InMnGaF6 (space group P312); DFT-r2SCAN; V/N: 16 A^3/atom
WS3 (space group Pm-3m); DFT-r2SCAN; V/N: 25 A^3/atom
ZrFeP (space group Pnma); DFT-r2SCAN; V/N: 14 A^3/atom
Ag3Au3Cu (space group Imm2); PET-OMat-S (machine-learned potential); V/N: 17 A^3/atom
Rb3O4F (space group I4/mmm); DFT-r2SCAN; V/N: 20 A^3/atom
V6CrOs4Ru (space group Imm2); r²SCAN+rVV10; V/N: 13 A^3/atom
CaTiS3 (space group I4/mcm); DFT-HSE06; V/N: 20 A^3/atom
Cd2SSe (space group I4_1/amd); PET-OMat-S (machine-learned potential); V/N: 22 A^3/atom
Sr5MgSn2O (space group Cm); DFT-PBEsol; V/N: 29 A^3/atom
Al4P2BiAs (space group I-4); rSCAN; V/N: 23 A^3/atom
Zr3Sn (space group Pmmn); PET-OMAD-S (machine-learned potential); V/N: 22 A^3/atom [experimental value: Zr3Sn (Pm-3n): volume 22.31 Å³/atom (diffraction)]
Cd8SO4SeTe2 (space group Pm); DFT-PBEsol; V/N: 22 A^3/atom
SrCaPb4Sn2Te8 (space group I4/mmm); PET-MAD-S 1.6 (machine-learned potential); V/N: 34 A^3/atom
Rb2NaRhCl6 (space group P-3m1); PET-OMat-S (machine-learned potential); V/N: 30 A^3/atom
ScSbSe3 (space group P2_1/m); r²SCAN+D3(BJ); V/N: 26 A^3/atom
MgAlGaS2Se2 (space group P1); DFT-PBEsol; V/N: 23 A^3/atom
LaGa2SiGe (space group P3m1); DFT-HSE06; V/N: 22 A^3/atom
Ti3Cu2Pb3 (space group P-62m); HISS; V/N: 19 A^3/atom
Ga3Al2As4Sb (space group C2); DFT-r2SCAN; V/N: 24 A^3/atom
BaSr4Ca (space group P4/mmm); DFT-r2SCAN; V/N: 55 A^3/atom
Ga3As2Sb (space group Cmc21); DFT-HSE06; V/N: 25 A^3/atom
Ca4MgTe3S2 (space group Imm2); SevenNet-0 (machine-learned potential); V/N: 28 A^3/atom
SrInGaO4 (space group Imma); DFT-r2SCAN; V/N: 14 A^3/atom
Sc2CuSe (space group Cmcm); DFT-r2SCAN; V/N: 19 A^3/atom
CdHgSeTe (space group R3m); PET-MAD-S 1.6 (machine-learned potential); V/N: 32 A^3/atom
Pd2CoCuIn8 (space group I4/mmm); DFT-HSE06; V/N: 21 A^3/atom
PbSnSTe (space group Cm); DFT-HSE06; V/N: 30 A^3/atom
Hf2Se (space group P63/mmc); DFT-r2SCAN; V/N: 21 A^3/atom
La4Te2SeS (space group P2/m); HSEsol; V/N: 29 A^3/atom
YInCu2Sn2S6 (space group C2); optB88-vdW; V/N: 21 A^3/atom
Ta7Mo (space group I4/mmm); r²SCAN+rVV10; V/N: 18 A^3/atom
InBSb2 (space group P3m1); DFT-r2SCAN; V/N: 26 A^3/atom